Simulation summary

Compound, Space group, System, Functional, Remark, EA [eV], experimental value
BaSnS3, Pnma, "(010) surface, 7.9 Å film", HSEsol, -, 3.68, -
CuP2BiSe6, R-3, "sheet, 1 layer", vdW-DF3-opt2, doubtful, 4.54, -
Na4OI2, I4/mmm, "(100) surface, 9.3 Å film", HISS, -, 1.84, -
rhombohedral KIrF6, #166, "(11-20) facet, 3.8 Å thick film", HSE06, -, 6.30, -
monoclinic InBiS2, #12, "(010) facet, 7.4 Å thick film", HSE06, -, 4.37, -
RbHgSbSe3, P21/c, "(001) surface, 4.2 Å film", r2SCAN, -, 3.53, -
Sn4SSe7, -, 2D sheet, PBEsol, doubtful, 5.23, -
GeS, R3m, "(11-20) surface, 5.6 Å film", PBEsol+SOC, -, 4.13, GeS (Pnma): electron affinity = 4.11 eV (photoemission ionisation energy minus band gap)
InGeGaTe3, P3m1, "(11-20) surface, 4.2 Å film", PBEsol, -, 4.43, -
orthorhombic GeSSe, #25, "2D sheet, layer count 1", rVV10, doubtful, 4.38, -
Bi2Te3, -, 2D sheet, HLE16, -, 5.06, -
orthorhombic RbAgO2, #63, "(100) facet, 9.3 Å thick film", HSE06, -, 2.38, -
monoclinic VSnPt2Se8, #12, "2D sheet, 2 ML", r2SCAN+rVV10, -, 5.24, -
tetragonal Sr4PbS5, #139, "(100) facet, 4.2 Å thick film", PBEsol, -, 2.30, -
tetragonal InAlP2, #122, "(110) facet, 6.0 Å thick film", WC, -, 4.69, -
tetragonal Sr3CaS4, #123, "(110) facet, 14.7 Å thick film", PBEsol, -, 2.31, -
rhombohedral InGa2BAs4, #160, "(11-20) facet, 9.8 Å thick film", PBEsol, -, 4.27, -
orthorhombic Ca2MnO4, #55, "(010) facet, 13.9 Å thick film", PBEsol, -, 2.92, -
ZrS2, -, "Se dopant on a S site in a sheet, with 2.08% selenium", HSE06, -, 5.06, -
Ba5P4, Cmce, "(001) surface, 8.3 Å film", r2SCAN, -, 1.07, -
InSbSe, -, 2D sheet, LDA, doubtful, 4.22, -
monoclinic HfH2Se2, #12, "(010) facet, 11.4 Å thick film", r2SCAN, -, 4.64, -
SrScCuTe3, P21/m, "(010) surface, 8.4 Å film", MS1, -, 3.33, -
orthorhombic ZrGeSeTe3, #36, "2D sheet, 2 ML", r2SCAN+D3(BJ), -, 3.99, -